Calculated properties

crystal	space group	system	method	remark	mean atomic volume [Å³/atom]	measured
MnTi2Se6	C2/m	-	r²SCAN+rVV10	-	21.9	-
La2SnBr8	C2/m	-	r²SCAN+rVV10	-	32.5	-
Ba2CaMoO6	Fm-3m	-	r2SCAN	-	14.8	volume = 14.71 Å³/atom (diffraction)
GeSe0.938Te0.062	Pnma	random alloy	r²SCAN+rVV10	-	24.0	-
FeSi1−xRhx (x = 0.767)	Pm-3m	random substitutional alloy	r2SCAN	The cell didn't keep the structure that is given, since its atoms moved up to 1.5 Å from their sites and it was strained by 24%, so its values are those of a distorted form	13.0	-
V1.5Cr1.5S4	C2/m	random substitutional alloy	r2SCAN	-	16.6	-
HfxPt1−xSe2 (x = 0.619)	P-3m1	random substitutional alloy	r²SCAN+rVV10	-	24.2	-
ZrTe1.5S1.5	P2_1/m	random substitutional alloy	r²SCAN+rVV10	-	26.2	-
NbxCr1−xSi2 (x = 0.222)	P6_222	random substitutional alloy	r2SCAN	-	12.3	-
Na2BiUO6	P21/c	-	r2SCAN	-	13.9	-
LaYRu2Ga2	P-3m1	-	r2SCAN	-	20.9	-
ScxY1−xAlO3 (x = 0.25)	Pnma	random substitutional alloy	r2SCAN	-	10.0	-
ThS3	P2_1/m	-	r²SCAN+rVV10	-	25.6	-
Zr0.75Nb2.25Zn3N	Fd-3m	random substitutional alloy	r2SCAN	-	14.5	-
Li3TaO4	P2/c	-	r2SCAN	-	9.3	Li3TaO4 (C2/c): volume = 9.43 Å³/atom (293 K, diffraction)
HfTe	P4/nmm	-	r²SCAN+rVV10	-	24.7	-
molybdenum(III) oxide	R-3c	-	r²SCAN+U	-	12.0	-
AlPSe	C2/m	-	r²SCAN+rVV10	-	23.7	-
TlPd2Se3	P-3m1	-	r2SCAN	-	23.6	-
γ-tellurium dioxide	P2_12_12_1	-	r2SCAN	-	15.8	volume = 15.23 Å³/atom (diffraction)
PdGeTe4	P2/m	-	r²SCAN+rVV10	-	25.5	-
(GaxSb1−x)2O3 (x = 0.875)	C2/m	random substitutional alloy	r2SCAN	The cell didn't keep the structure that is given, since its atoms moved up to 1.1 Å from their sites, so its values are those of a distorted form	11.1	-
HgxCd1−xTe (x = 0.886)	F-43m	random substitutional alloy	r²SCAN+rVV10	-	34.7	-
Ti3Al0.25Ga0.75	P6_3/mmc	random substitutional alloy	r2SCAN	-	16.3	-